## KTbTe₄ [P4/nbm]
DFT (PBEsol) results
volume: 33.0 Å³/atom

## CaFe₃Si₄O₁₂ [C2]
r2SCAN+U results
volume: 11.2 Å³/atom

## Ca4MnO5 [C2/m]
r2SCAN+U results
volume: 13.2 Å³/atom

## ZnSbAs [R3m]
r2SCAN+rVV10 results
volume: 21.6 Å³/atom

## ZrAuIn [F4̄3m]
r2SCAN+rVV10 results
volume: 22.3 Å³/atom

## Cd₃TeSe₂ [Cc]
r2SCAN+rVV10 results
volume: 30.3 Å³/atom

## Ni₂Ga₂Si [P3̄m1]
r2SCAN meta-GGA results
volume: 13.0 Å³/atom

## Cs₃SCl [Pnma]
r2SCAN meta-GGA results
volume: 42.7 Å³/atom

## Ca₃InN [Pm3̄m]
r2SCAN meta-GGA results
volume: 23.9 Å³/atom

## ScHf2Sn [Cmcm]
r2SCAN meta-GGA results
volume: 21.8 Å³/atom

## Mn₂FeO₅ [Cmcm]
r2SCAN+rVV10 results
volume: 10.8 Å³/atom

## BaPd₃Sn₂ [P6mm]
r2SCAN meta-GGA results
volume: 22.6 Å³/atom

## SrCu₄As₂ [R3̄m]
r2SCAN+rVV10 results
volume: 16.6 Å³/atom
expt.: volume = 17.08 Å³/atom (diffraction)

## KAg2TaSe4 [Ama2]
r2SCAN+rVV10 results
volume: 29.1 Å³/atom

## Ca₃Ge₂P₄ [P2₁/c]
r2SCAN meta-GGA results
volume: 22.7 Å³/atom
expt.: volume = 22.60 Å³/atom (diffraction)

## LaAlGe [I41md]
r2SCAN meta-GGA results
volume: 23.6 Å³/atom
expt.: volume = 23.23 Å³/atom (diffraction)

## ScGa₂ [Cmmm]
r2SCAN meta-GGA results
volume: 17.7 Å³/atom
expt.: ScGa2 (Imma): volume = 18.06 Å³/atom (diffraction)

## InSbSe [Pnma]
rev-vdW-DF2 results
volume: 30.3 Å³/atom

## HfTi4Te10 [P-3m1]
r2SCAN+rVV10 results
volume: 27.9 Å³/atom

## Mn3Fe4 [I4/mmm]
r2SCAN meta-GGA results
volume: 12.6 Å³/atom

## Th₂OsBr₂ [R3̄m]
rev-vdW-DF2 results
volume: 30.1 Å³/atom

## Sc₄GeTe₃ [Cmmm]
r2SCAN meta-GGA results
volume: 24.5 Å³/atom

## alphaII-VO(PO₄)
r2SCAN meta-GGA results
volume: 11.4 Å³/atom
expt.: VO(PO4) (Pnma): volume = 11.87 Å³/atom (diffraction)

## BaS [Pm-3m]
r2SCAN meta-GGA results
volume: 28.6 Å³/atom
expt.: BaS (Fm-3m): volume = 32.58 Å³/atom (diffraction)

## AlSiTe₃ [P3̄1m]
optB88-vdW results
volume: 29.7 Å³/atom

## CaB2O4 [Pbcn]
r2SCAN+rVV10 results
volume: 10.8 Å³/atom
expt.: volume = 10.98 Å³/atom (diffraction)

## K₂Zn₂O₃ [P2₁/c]
r2SCAN meta-GGA results
volume: 14.8 Å³/atom

## TiGe₂O₆ [C2/c]
r2SCAN+U results
volume: 12.9 Å³/atom

## La₄PtSe₃ [Cmmm]
r2SCAN+rVV10 results
volume: 28.2 Å³/atom

## Bi₄Ru₆O₁₉ [R3], non-spin-polarized
r2SCAN meta-GGA results
volume: 12.5 Å³/atom

## Ca2Cu(AsO4)2 [C2/m]
r2SCAN+U results
volume: 13.9 Å³/atom

## Heusler AgAuZn₂
r2SCAN meta-GGA results
volume: 15.5 Å³/atom
expt.: volume = 15.60 Å³/atom (diffraction)